Computed values

With MACE-MPA-0 (machine-learned potential), we obtain for tetragonal ZnHgCaSi$_{2}$ (space group I-4m2, no. 119) a minimum optical phonon frequency ω$_{min}$ at the Γ point (imaginary modes negative) of -42.47 1/cm.
With DFT-PBEsol, we obtain for In4Al2P5As (space group P3m1) (-0.8% biaxial strain in the (0001) plane) a volume per atom of 23.8 Å³/atom.
With MS2, we obtain for triclinic AlGaCdSe$_{3}$Te (space group P1, no. 1) a theoretical direct band gap of 2.071 eV.
With MACE-MPA-0 (machine-learned potential), we obtain for tetragonal Nb$_{4}$O$_{5}$ (space group I4/m, no. 87) an elastic stiffness coefficient c$_{44}$ of 32.43 GPa, a ν (Hill average) of 0.424, a speed of sound (longitudinal, polycrystalline) of 5.660 km s⁻¹, a transverse wave speed c$_{T}$ in a polycrystalline solid of 2.053 km s⁻¹ and an elastic-constant Debye temperature T$_{D}$ of 309.2 K.
With SevenNet-0 (machine-learned potential), we obtain for tetragonal NiTa$_{4}$ (space group I4/m, no. 87) (remark: doubtful: it relaxed to a cell whose proportions differ from the given one's by over 8%) a G$_{VRH}$ of 30.25 GPa, an aggregate Young's modulus Y (VRH) of 86.43 GPa, an elastic stiffness coefficient c$_{11}$ of 234.0 GPa, an elastic stiffness coefficient c$_{12}$ of 179.7 GPa, an elastic stiffness coefficient c$_{13}$ of 185.4 GPa and an elastic stiffness coefficient c$_{33}$ of 246.3 GPa.
With DFT-PBEsol, we obtain for triclinic InAlCo$_{2}$O$_{8}$ (space group P-1, no. 2) (ferromagnetically ordered) a density of states N(E) averaged over approximately E$_{F}$ ± 0.4 eV of 0.527 states/eV per atom, a spin polarization ratio near the Fermi energy of -53.85 % and a largest local spin magnetic moment μ$_{spin}$ of 0.951 Bohr magnetons.
Calculations on tetragonal Rh$_{3}$MnHf$_{4}$ (space group P4/mmm, no. 123) (uniaxial strain ∥ [110]: +2.4%) with r2SCAN+rVV10+SOC yield a density of states N(E) averaged over approximately E$_{F}$ ± 0.2 eV of 0.541 states/eV per atom, an E(ε) − E(0) of 5.443 meV/atom and a σ (uniaxial, tension positive) of 4.404 GPa.
Calculations on orthorhombic Ti$_{5}$B$_{6}$ (space group Cmmm, no. 65) with MACE-MPA-0 (machine-learned potential) yield an incompressibility of 226 GPa.
With SevenNet-l3i5 (machine-learned potential), we obtain for trigonal Cu$_{7}$Ni$_{2}$ (space group P-31m, no. 162) an incompressibility of 166 GPa.
With DFT (r2SCAN), we obtain for monoclinic Al$_{5}$ScIn$_{2}$N$_{8}$ (space group Cm, no. 8) (remark: without LO-TO splitting) a highest optical phonon frequency at Γ of 803 1/cm.
With DFT (r2SCAN), we obtain for MgPtNiIn (space group F-43m) (at 6 GPa) an a-axis lattice constant of 6.218 angstrom, a density of 10.85 g/cm^3, a nearest-neighbor distance averaged over all atoms of 2.693 angstrom, a shortest center-to-vertex distance in the In coordination polyhedron of 2.693 angstrom, a largest In–ligand distance in the first coordination shell of 2.693 angstrom and a volume change of -3.909 %.
With HSE06+D3, we obtain for monoclinic C$_{6}$H$_{6}$S$_{6}$ (space group P2$_{1}$/c, no. 14) (at 4.5 gigapascals) a volume per atom of 11.3 Å³/atom. Experiment gives C6H6S6 (P21/c) at ambient pressure a volume of 13.81 Å³/atom (293 K, diffraction).
Calculations on rhombohedral Si$_{3}$NbC$_{2}$N$_{2}$ (space group R3m, no. 160) with r2SCAN+D3(BJ)+SOC yield a theoretical bandgap energy of 0.00 eV.
With DFT-PBEsol, we obtain for CdAl4As2P2S (space group Pm) (-1.5% biaxial strain in the (001) plane) an E(ε) − E(0) of 5.071 meV/atom and a mean in-plane stress σ$_{∥}$ (positive = tensile) of -2.419 GPa.
Calculations on orthorhombic PdFe$_{5}$Mn$_{2}$ (space group Imm2, no. 44) with SevenNet-0 (machine-learned potential) (remark: not the ground state) yield a volume per atom of 12.1 Å³/atom.
With DFT (r2SCAN), we obtain for orthorhombic GeNiSi (space group Pnma, no. 62) (in the unit cell of GeRuSi) a theoretical bandgap energy of 0.00 eV.